Computed values

* InSc₂N₃ [I4/mmm], same cell size and shape as YSc₂N₃: PET-MAD-S 1.6 (machine-learned potential) shear modulus (VRH average) 106.0 GPa, modulus of elasticity (Hill average) 258.4 GPa, elastic tensor component C11 323.9 GPa, elastic tensor component C12 23.96 GPa, elastic tensor component C13 109.7 GPa, elastic tensor component C33 243.0 GPa
* gallium(III) phosphide: GFN1-xTB (tight binding) shear modulus (VRH average) 39.73 GPa, modulus of elasticity (Hill average) 99.87 GPa, elastic tensor component C11 105.5 GPa, elastic tensor component C12 49.95 GPa, elastic tensor component C44 50.54 GPa, VRH Poisson's ratio 0.257; vs measured: shear modulus = 56.5 GPa, Young's modulus = 139 GPa (polycrystal, 298 K), C11 = 141.2 GPa (cubic ZnS structure), C12 = 62.53 GPa (zincblende, single crystal, 300 K, n-type, 1-8e16 cm-3), C44 = 70.47 GPa (zincblende, single crystal, 300 K, n-type, 1-8e16 cm-3), Poisson's ratio = 0.31 (single crystal)
* Zr₃Si₃N₈ [R3]: PET-OMat-S+D3(BJ) (machine-learned potential) shear modulus (VRH average) 75.28 GPa, modulus of elasticity (Hill average) 194.4 GPa, elastic tensor component C11 239.3 GPa, elastic tensor component C12 99.03 GPa, elastic tensor component C13 98.20 GPa, elastic tensor component C33 343.4 GPa
* CoFe [Cmmm]: MACE-MPA-0 (machine-learned potential) shear modulus (VRH average) 83.89 GPa, modulus of elasticity (Hill average) 221.5 GPa, energy relative to the P-6m2 phase -78.85 meV/atom, VRH Poisson's ratio 0.320, speed of sound (longitudinal, polycrystalline) 6.214 km/s, vt (polycrystal) 3.196 km/s
* In2Ga2AlP5 [R3m]: GFN1-xTB (tight binding) shear modulus (VRH average) 32.41 GPa, modulus of elasticity (Hill average) 84.28 GPa, elastic tensor component C11 116.5 GPa, elastic tensor component C12 48.47 GPa, elastic tensor component C13 42.32 GPa, elastic tensor component C33 134.2 GPa
* Hf₅As₅O₂ [C2/m]: MACE-MPA-0 (machine-learned potential) shear modulus (VRH average) 50.22 GPa, modulus of elasticity (Hill average) 132.6 GPa, VRH Poisson's ratio 0.320, speed of sound (longitudinal, polycrystalline) 4.252 km/s, vt (polycrystal) 2.188 km/s, ΘD (elastic) 283.0 K
* Zr₄C₃N [Pm-3m]: MACE-MPA-0 (machine-learned potential) shear modulus (VRH average) 189.7 GPa, modulus of elasticity (Hill average) 460.9 GPa, elastic tensor component C11 536.5 GPa, elastic tensor component C12 135.6 GPa, elastic tensor component C44 182.9 GPa
* Ge₂Si [Cmcm]: GFN1-xTB (tight binding) shear modulus (VRH average) 35.82 GPa, modulus of elasticity (Hill average) 92.48 GPa
* β-tin [I4₁/amd]: MACE-MPA-0 (machine-learned potential) shear modulus (VRH average) 12.09 GPa, modulus of elasticity (Hill average) 33.32 GPa, elastic tensor component C11 69.40 GPa, elastic tensor component C12 42.58 GPa, elastic tensor component C13 26.65 GPa, elastic tensor component C33 80.26 GPa; vs measured: shear modulus = 20.8 GPa (polycrystal, rolled), Young's modulus = 49.9 GPa (cast), C11 = 73.5 GPa (tetragonal, single crystal, 293 K), C12 = 59.4 GPa (β-Sn (white), 300 K), C13 = 39.1 GPa, C33 = 87 GPa (tetragonal, single crystal, 293 K)
* PbSe [Fm-3m], on the lattice of SnSe: PBEsol shear modulus (VRH average) 34.87 GPa, modulus of elasticity (Hill average) 90.61 GPa, elastic tensor component C11 195.1 GPa, elastic tensor component C12 15.35 GPa, elastic tensor component C44 16.18 GPa, VRH Poisson's ratio 0.299; vs measured: unstrained PbSe (Fm-3m): shear modulus = 25.3 GPa (300 K, from measured sound speeds, ultrasonic pulse-echo), C11 = 124 GPa (300 K), Poisson's ratio = 0.29 (300 K, from measured sound speeds, ultrasonic pulse-echo); unstrained PbSe (clausthalite, Fm-3m): Young's modulus = 66.9 GPa; unstrained PbSe (cubic, Fm-3m): C44 = 16 GPa; unstrained PbSe (rock salt, Fm-3m): C12 = 19.7 GPa (77.4 K)
* scandium trifluoride [Pm-3m]: PBEsol shear modulus (VRH average) 43.03 GPa, modulus of elasticity (Hill average) 112.4 GPa, elastic tensor component C11 253.6 GPa, elastic tensor component C12 18.29 GPa, elastic tensor component C44 18.49 GPa
* CaCoCO₂ [P4/mmm]: CHGNet 0.3.0 (machine-learned potential) shear modulus (VRH average) 49.65 GPa, modulus of elasticity (Hill average) 133.7 GPa, elastic tensor component C11 166.8 GPa, elastic tensor component C12 87.59 GPa, elastic tensor component C13 113.6 GPa, elastic tensor component C33 514.6 GPa